Computed values

Compound, Space group, Case, measured, Theory, Remark, Calculated band gap E_g [eV]
Ag2AsS3, No. 44, "(010) facet, 5.7 Å slab", -, HSE06, -, 0.00
rock-salt AgCl, No. 225, "(001) facet, 8.2 Å slab", bulk AgCl (Fm-3m): band gap = 3.2 eV (indirect), PBE0@PBE, -, 3.34
AsPtSr, -, "(11-20) slab, thickness ≈ 11 Å, indices referred to the ordered cell", -, HISS+SOC, -, 0.00
Cu3Nb2O8, No. 2, "(010) facet, 14.4 Å slab", "Cu3Nb2O8 (P-1): band gap = 2.5 eV (film, 145 nm, 295 K, UV-vis absorption edge)", vdW-DF2, not the ground state, 0.00
Cu2HfS4Tl2, No. 12, "(010) facet, 3.7 Å slab", -, HSE06, -, 1.65
Bi2Ca2Cd, No. 36, "(100) facet, 9.5 Å slab", -, HSE06, -, 0.66
B7N4P3, No. 8, "free-standing 2D crystal, 1-layer-thick film", -, HSE06+D3, -, 2.13
AgCo3Ni2, No. 187, -, -, BEEF-vdW, -, 0.00